Computed values

Compound; Symmetry; measured; Functional; Remark; Result
RuIrNi; P3m1; -; PET-OMat-S (machine-learned potential); -; "Hill-averaged shear modulus GH 143.7 GPa; Young's modulus E in the Hill approximation 365.0 GPa; second-order elastic constant C11 505.7 GPa; second-order elastic constant C12 170.3 GPa; second-order elastic constant C13 137.4 GPa; second-order elastic constant C33 480.4 GPa"
Cs2AgScCl6; P4/mmm; -; PET-MAD-S 1.6 (machine-learned potential); -; "Hill-averaged shear modulus GH 12.61 GPa; Young's modulus E in the Hill approximation 31.87 GPa; second-order elastic constant C11 59.15 GPa; second-order elastic constant C12 18.47 GPa; second-order elastic constant C13 9.52 GPa; second-order elastic constant C33 26.94 GPa"
trigonal GeSSe; P3m1; -; optB88-vdW; -; "Hill-averaged shear modulus GH 19.81 GPa; Young's modulus E in the Hill approximation 50.61 GPa; second-order elastic constant C11 118.9 GPa; second-order elastic constant C12 39.36 GPa; second-order elastic constant C13 17.07 GPa; second-order elastic constant C33 32.60 GPa"
monoclinic InN₆Sc₅; P2/m; -; MACE-MPA-0 (machine-learned potential); -; "Hill-averaged shear modulus GH 139.2 GPa; Young's modulus E in the Hill approximation 334.8 GPa; νH 0.203; longitudinal wave velocity of the polycrystalline aggregate 8.629 km/s; polycrystalline transverse sound velocity 5.269 km/s; ΘD (elastic) 763.3 K"
trigonal C₂SiW; P3m1; -; PET-MAD-S 1.6 (machine-learned potential); -; "Hill-averaged shear modulus GH 82.11 GPa; Young's modulus E in the Hill approximation 220.7 GPa; second-order elastic constant C11 367.6 GPa; second-order elastic constant C12 153.1 GPa; second-order elastic constant C13 145.4 GPa; second-order elastic constant C33 523.3 GPa"
Fe5NiSnGe; Amm2; -; PET-OMat-S (machine-learned potential); -; "Hill-averaged shear modulus GH 54.30 GPa; Young's modulus E in the Hill approximation 141.2 GPa; νH 0.300; longitudinal wave velocity of the polycrystalline aggregate 4.731 km/s; polycrystalline transverse sound velocity 2.527 km/s; ΘD (elastic) 358.1 K"
trigonal ordered Cd₀.₅Zn₀.₅Se₀.₂₅S₀.₂₅Te₀.₅; P3m1; -; Stillinger-Weber (force field); -; "Hill-averaged shear modulus GH 28.28 GPa; Young's modulus E in the Hill approximation 72.96 GPa; second-order elastic constant C11 94.57 GPa; second-order elastic constant C12 38.53 GPa; second-order elastic constant C13 37.40 GPa; second-order elastic constant C33 105.8 GPa"
hexagonal C₂SbV; P6₃mc; -; PET-MAD-S 1.6 (machine-learned potential); -; "Hill-averaged shear modulus GH 57.09 GPa; Young's modulus E in the Hill approximation 152.2 GPa; second-order elastic constant C11 254.4 GPa; second-order elastic constant C12 105.1 GPa; second-order elastic constant C13 99.07 GPa; second-order elastic constant C33 252.1 GPa"
cubic diamond (carbon); -; shear modulus 535.7 GPa (295 K, Voigt-Reuss-Hill average of measured elastic constants), Young's modulus 1000 GPa (diamond, 298 K), C11 1076 GPa (diamond, single crystal, 293 K, ultrasonic), C12 125 GPa (diamond, 300 K), C44 576.8 GPa (diamond structure), Poisson's ratio 0.069 (diamond, CVD diamond); CHGNet 0.3.0 (machine-learned potential); -; "Hill-averaged shear modulus GH 245.6 GPa; Young's modulus E in the Hill approximation 586.0 GPa; second-order elastic constant C11 554.6 GPa; second-order elastic constant C12 199.8 GPa; second-order elastic constant C44 305.4 GPa; νH 0.193"
FePtNi6; Pmm2; -; PET-OMat-S (machine-learned potential); -; "Hill-averaged shear modulus GH 76.03 GPa; Young's modulus E in the Hill approximation 201.3 GPa"
PbSi5N8; I-4; -; PET-OMat-S (machine-learned potential); -; "Hill-averaged shear modulus GH 111.6 GPa; Young's modulus E in the Hill approximation 285.0 GPa; second-order elastic constant C11 321.2 GPa; second-order elastic constant C12 153.7 GPa; second-order elastic constant C13 165.6 GPa; second-order elastic constant C33 306.8 GPa"
tetragonal ordered Hf₀.₆Zr₀.₄N; I4/mmm; -; MACE-MPA-0 (machine-learned potential); -; "Hill-averaged shear modulus GH 126.8 GPa; Young's modulus E in the Hill approximation 328.5 GPa; second-order elastic constant C11 427.7 GPa; second-order elastic constant C12 218.4 GPa; second-order elastic constant C13 154.0 GPa; second-order elastic constant C33 498.0 GPa"
tetragonal CuGaP₂Sr; I-4m2; -; WC; -; "Hill-averaged shear modulus GH 20.88 GPa; Young's modulus E in the Hill approximation 57.13 GPa; second-order elastic constant C11 164.2 GPa; second-order elastic constant C12 27.55 GPa; second-order elastic constant C13 39.35 GPa; second-order elastic constant C33 115.2 GPa"
CuCo2; P-6m2; -; MACE-MPA-0 (machine-learned potential); -; "Hill-averaged shear modulus GH 71.15 GPa; Young's modulus E in the Hill approximation 187.1 GPa; second-order elastic constant C11 290.6 GPa; second-order elastic constant C12 153.3 GPa; second-order elastic constant C13 81.14 GPa; second-order elastic constant C33 308.6 GPa"
Ca2Ge; Fm-3m; -; DFT-LDA; -; "Hill-averaged shear modulus GH 25.77 GPa; Young's modulus E in the Hill approximation 63.57 GPa; second-order elastic constant C11 87.54 GPa; second-order elastic constant C12 15.88 GPa; second-order elastic constant C44 20.61 GPa"
rhombohedral ordered Mg₀.₄Zn₀.₆O; R3m; -; SevenNet-0 (machine-learned potential); -; "Hill-averaged shear modulus GH 40.62 GPa; Young's modulus E in the Hill approximation 109.7 GPa; second-order elastic constant C11 196.4 GPa; second-order elastic constant C12 93.79 GPa; second-order elastic constant C13 77.39 GPa; second-order elastic constant C33 210.7 GPa"
hexagonal AlC₄SiZr₆; P-6m2; -; MACE-MPA-0 (machine-learned potential); -; "Hill-averaged shear modulus GH 114.8 GPa; Young's modulus E in the Hill approximation 282.5 GPa; second-order elastic constant C11 324.5 GPa; second-order elastic constant C12 101.3 GPa; second-order elastic constant C13 100.6 GPa; second-order elastic constant C33 315.6 GPa"
cubic BaN₃Sn; Pm-3m; -; MACE-MPA-0 (machine-learned potential); -; "Hill-averaged shear modulus GH 23.76 GPa; Young's modulus E in the Hill approximation 66.29 GPa; maximum zone-centre phonon frequency ω_max of the modelled cell 576.4 cm⁻¹; νH 0.395; longitudinal wave velocity of the polycrystalline aggregate 4.828 km/s; polycrystalline transverse sound velocity 2.013 km/s"
cubic Ca₃GeSe₄; Pm-3m; -; DFT (PBEsol); -; "Hill-averaged shear modulus GH 33.70 GPa; Young's modulus E in the Hill approximation 83.73 GPa; second-order elastic constant C11 127.2 GPa; second-order elastic constant C12 17.60 GPa; second-order elastic constant C44 24.07 GPa"
rhombohedral HfN₅Ti₂V₂; R3m; -; MACE-MPA-0 (machine-learned potential); -; "Hill-averaged shear modulus GH 117.7 GPa; Young's modulus E in the Hill approximation 303.3 GPa; second-order elastic constant C11 378.6 GPa; second-order elastic constant C12 146.5 GPa; second-order elastic constant C13 182.0 GPa; second-order elastic constant C33 375.4 GPa"
Sr4SbNbS8; C2/m; -; PET-OMat-S (machine-learned potential); -; "Hill-averaged shear modulus GH 19.49 GPa; Young's modulus E in the Hill approximation 51.62 GPa"
orthorhombic ordered W₀.₅Mo₀.₅O₃; Cmm2; -; DFT (PBEsol); doubtful: the cell is unstable against strain in DFT; "Hill-averaged shear modulus GH 26.14 GPa; Young's modulus E in the Hill approximation 74.06 GPa; νH 0.416; longitudinal wave velocity of the polycrystalline aggregate 5.706 km/s; polycrystalline transverse sound velocity 2.159 km/s; ΘD (elastic) 303.3 K"
2H-tungsten(IV) telluride; -; WTe2 (Pmn21): Young's modulus 149.1 GPa (monolayer); r2SCAN+rVV10; -; "Hill-averaged shear modulus GH 32.52 GPa; Young's modulus E in the Hill approximation 76.90 GPa; second-order elastic constant C11 139.5 GPa; second-order elastic constant C12 26.80 GPa; second-order elastic constant C13 11.14 GPa"
tetragonal ordered CdSe₀.₅Te₀.₅; P-4m2; -; Stillinger-Weber (force field); -; "Hill-averaged shear modulus GH 24.34 GPa; Young's modulus E in the Hill approximation 62.35 GPa; second-order elastic constant C11 80.79 GPa; second-order elastic constant C12 25.84 GPa; second-order elastic constant C13 34.88 GPa; second-order elastic constant C33 73.92 GPa"